| Compound | Symmetry | System | observed | Functional | Remark | Result |
|---|---|---|---|---|---|---|
| monoclinic Y2ScAlO6 | C2/m | - | - | r²SCAN+D3(BJ)-ATM | - | εs 48 |
| rhombohedral NaFePb2O6 | R3 | - | - | MACE-MPA-0 (machine-learned potential) | without LO-TO splitting | highest phonon wavenumber at q = 0 (without LO–TO splitting) 562 cm^-1 |
| monoclinic Ta2CrMn2Fe | C2/m | - | - | vdW-DF-cx | - | DOS within ~0.2 eV of EF 1.264 states/eV per atom; spin polarization around the Fermi energy -11.19 %; largest atomic spin magnetic moment 1.361 μ_B |
| monoclinic In4Al2NAs5 | Pm | - | - | DFT-r2SCAN | - | average volume per atom 24 Å3/atom |
| orthorhombic BaZnO2 | Cmcm | 10 GPa | BaZnO2 (P3121) at ambient pressure: volume 16.84 Å³/atom (diffraction) | PBEsol+D3 | - | average volume per atom 14 Å3/atom |
| rhombohedral Cs2AuF | R-3m | - | - | DFT-PBEsol | - | average volume per atom 34 Å3/atom |
| monoclinic GaAlIn2Sb4 | Cm | - | - | AM05 | - | average volume per atom 32 Å3/atom |
| RbAuO2 | C2/m | on the lattice of KAuO2 | - | DFT-PBEsol | - | strong optical absorption onset E_onset at 10 μm⁻¹ 3.452 eV; 589 nm reflectivity 17.22 %; refractive index at a wavelength of 589 nm 2.418; extinction coefficient k at 589 nm 0.031; refractive index at a wavelength of 193 nm 1.812; extinction coefficient k at 193 nm 0.973 |
| cubic Mg2PtAg | Fm-3m | - | - | r²SCAN+rVV10 | - | DOS within ~0.2 eV of EF 0.295 states/eV per atom; Fermi-surface average of vF 11.13 10⁵ m/s; ħω_p (directional average) 7.812 eV; (ρλ)_avg over directions 9.293 10⁻¹⁶ Ω m² |
| monoclinic Ni3CuPt2 | C2/m | - | - | EAM (force field) | - | Voigt–Reuss–Hill shear modulus 61.13 GPa; Hill Young's modulus EH 166.1 GPa; maximum zone-centre phonon frequency ω_max of the modelled cell 278.1 cm^-1; ΔH_mix relative to NiPt (R-3m) and NiCu (R-3m) -48.28 meV/atom; VRH Poisson's ratio 0.359; polycrystalline longitudinal sound velocity 4.354 km/s |
| K5H4I | Immm | - | - | DFT-r2SCAN | - | ΔHf -0.5 eV atom⁻¹ |
| CsKYInCl6 | R3 | - | - | PBE0 | - | calculated band-gap energy 5.1 eV |
| orthorhombic ordered In0.5Al0.5Sb | C222 | lattice parameters set to InGaSb2 values | - | DFT-r2SCAN | - | mean nearest-neighbour distance 2.880 Å; mean distance d_avg of the 6 nearest atoms from the Al site 2.934 Å |
| BaScLiSSe2 | Cmcm | +1% biaxial strain in the (100) plane | - | DFT-r2SCAN | - | minimum optical phonon frequency ω_min at the Γ point (imaginary modes negative) 62.85 cm^-1; direction-averaged optical dielectric constant 6.185; n∞ (orientational average) 2.487 |
| cubic SrAg5 | F-43m | 2 GPa | - | HISS | doubtful | DOS within ~0.2 eV of EF 0.392 states/eV per atom |
| tetragonal GaAl2P2As | I-4m2 | +3% axial strain in the [110] direction | - | GFN1-xTB (tight binding) | - | average volume per atom 22 Å3/atom |